1. Ca2CuO3 in Immm, orthorhombic, -1% uniaxial strain along [100]: r2SCAN d_max from Cu to its first coordination shell 1.938 Å, ⟨ε⊥⟩ 0.112 %
2. MgIn2SnO6 in P-3m1, trigonal: SOGGA11 (remark: doubtful) direction-averaged optical dielectric constant 5.041, mean long-wavelength refractive index 2.245
3. Rh3CuAl2 in P4/mmm: rev-vdW-DF2 theoretical band gap Eg 0.0 eV
4. Ca2Co3Au in R-3m: PBEsol polycrystalline shear wave velocity 2.464 km/s, Debye temperature (elastic) 324.1 K
5. RbKMgH4 in I4mm, tetragonal, at 20 GPa: PBEsol+D4 cell volume per atom 11 A^3/atom
6. NiAu2Zn in P4/mmm, tetragonal: PBEsol bulk modulus B0 172 GPa
7. CsCuCdTe2 in Cmme, orthorhombic: PET-OMat-S (machine-learned potential) cell volume per atom 37 A^3/atom
8. wurtzite BP in P63mc, hexagonal, +2.25% biaxial strain in the (11-20) plane: PBEsol (remark: without LO-TO splitting) highest phonon wavenumber at q = 0 (without LO–TO splitting) 792 cm⁻¹ [experiment: unstrained BP (zinc blende, F-43m): highest zone-centre phonon = 794 cm⁻¹ (300 K, Raman scattering)]
9. ScRhGaAl4 in P4/mmm, tetragonal: PBEsol bulk modulus B0 107 GPa
10. Mg2ZnCdSe4 in I-4, tetragonal: MACE-MPA-0 (machine-learned potential) (remark: without LO-TO splitting) highest phonon wavenumber at q = 0 (without LO–TO splitting) 266 cm⁻¹
11. rhombohedral beta-CuCNS, +2% uniaxial strain along [11-20], other dimensions held: PBEsol0 theoretical band gap Eg 4.1 eV [experiment: unstrained CuCNS (beta, hexagonal (rhombohedral), R3m): band gap = 3.6 eV (powder, UV-visible absorption)]
12. TiW2Sb in P42/mmc, tetragonal: PBEsol elastic tensor component C33 378.4 GPa, elastic tensor component C44 92.82 GPa, Voigt-Reuss-Hill Poisson ratio ν_VRH 0.290, longitudinal wave speed cL in a polycrystal 5.202 km/s, polycrystalline shear wave velocity 2.830 km/s, Debye temperature (elastic) 369.8 K
13. wurtzite-stannite Cu2CdSiSe4, +2% uniaxial strain along [010]: PBEsol (remark: without LO-TO splitting) highest phonon wavenumber at q = 0 (without LO–TO splitting) 402 cm⁻¹
14. Pd2AuIn in P4/mmm: PBEsol (remark: without LO-TO splitting) highest phonon wavenumber at q = 0 (without LO–TO splitting) 187 cm⁻¹
15. TiO2 in Pna21, orthorhombic, -1% uniaxial strain along [010]: HISS theoretical band gap Eg 5.8 eV [experiment: unstrained TiO2 (phase not stated): band gap = 3.2 eV (pure)]
16. BaBi2S4 in R-3m, rhombohedral: HSE12 theoretical minimum direct energy gap 1.923 eV
17. TlSiTe3 in C2/m, monoclinic: r2SCAN+SOC (remark: doubtful: it includes the strain energy of another functional's geometry) formation enthalpy -0.1 eV per atom
18. Mg4SnGe3N8 in P1, triclinic: r2SCAN directional harmonic mean hole mass ⟨1/mh*⟩⁻¹ 0.621 m₀, highest zone-center phonon frequency of the computed cell 765.9 cm⁻¹, ΔE_mix vs. Pna21 MgGeN2 and Pna21 MgSnN2 11.08 meV/atom
19. TaRu5Si4 in P4/mmm, at 4 GPa: AM05+SOC density of electronic states g(E) within roughly 0.2 eV on either side of the Fermi level 0.364 states/eV per atom
20. Sn3TaC in Pm-3m, cubic: HSE06 cell volume per atom 20 A^3/atom
21. ScHf2N3 in P-3m1, trigonal: r2SCAN electrical resistivity at 300 K 15 μΩ·cm
22. Sr4ZnCdBi4 in Cm, monoclinic: PBEsol (remark: without LO-TO splitting) highest phonon wavenumber at q = 0 (without LO–TO splitting) 149 cm⁻¹
23. In3Al2P4Sb in Imm2, orthorhombic: SevenNet-0 (machine-learned potential) lowest zone-centre optic mode frequency (negative when imaginary) 44.22 cm⁻¹
24. Si7C in P-4m2, tetragonal, -2.4% biaxial strain in the (110) plane: r2SCAN (remark: without LO-TO splitting) highest phonon wavenumber at q = 0 (without LO–TO splitting) 598 cm⁻¹